{"formula": "Ta4ZnC2P", "sg": "P-6m2", "xc": "HSE06 hybrid DFT", "theoretical bandgap energy [eV]": 0.00}
{"formula": "PtNiMo2Ti8", "sg": "I4/mmm", "xc": "MACE-MPA-0 (machine-learned potential)", "V/N [Å³ per atom]": 15.9}
{"formula": "Al3Cu3Ir2", "sg": "P-62m", "xc": "SevenNet-l3i5 (machine-learned potential)", "bulk modulus B0 [GPa]": 128}
{"formula": "Al3CuTi2", "sg": "R-3m", "xc": "DFT (PBEsol)", "V/N [Å³ per atom]": 14.9}
{"formula": "Mo2Ge", "sg": "P-31m", "xc": "TM", "formation energy from the elements [eV atom⁻¹]": 0.41}
{"formula": "HP-Bi2O3", "sg": "P31c", "xc": "HSE06 hybrid DFT", "theoretical bandgap energy [eV]": 2.73, "experimental value": "Bi2O3 (α): band gap = 2.85 eV (indirect)"}
{"formula": "Zn2Cd3Te5", "sg": "R3m", "case": "uniaxial [11-20] strain of +1.5%", "xc": "DFT (PBEsol)", "elastic strain energy [meV/atom]": 1.003, "σ (uniaxial, tension positive) [GPa]": 0.675}
{"formula": "ZnMgSi2Sb3P", "sg": "P1", "case": "uniaxial strain ∥ [001]: +1.6%, transverse dimensions constant", "xc": "DFT (PBEsol)", "softest optical mode frequency at q = 0 (negative if unstable) [cm⁻¹]": 54.14}
{"formula": "Nb3S5Te", "sg": "Cm", "xc": "HSE06+D3(BJ)", "formation energy from the elements [eV atom⁻¹]": -1.14}
{"formula": "Ga2CaSi2", "sg": "P-3m1", "xc": "r2SCAN meta-GGA", "calculated density [g cm⁻³]": 3.744, "lattice parameter a [Å]": 4.120, "length of lattice vector c [Å]": 7.113, "average distance from the Ca site to its 12 nearest neighbors [Å]": 3.267}
{"formula": "Cd2Pd2MgBa", "sg": "P-3m1", "case": "with the lattice vectors of BaMgPd2Zn2", "xc": "AM05", "theoretical bandgap energy [eV]": 0.00}
{"formula": "KNaSe", "sg": "P4/nmm", "xc": "SCAN", "V/N [Å³ per atom]": 30.0, "experimental value": "KNaSe (Pnma): volume = 28.00 Å³/atom (diffraction)"}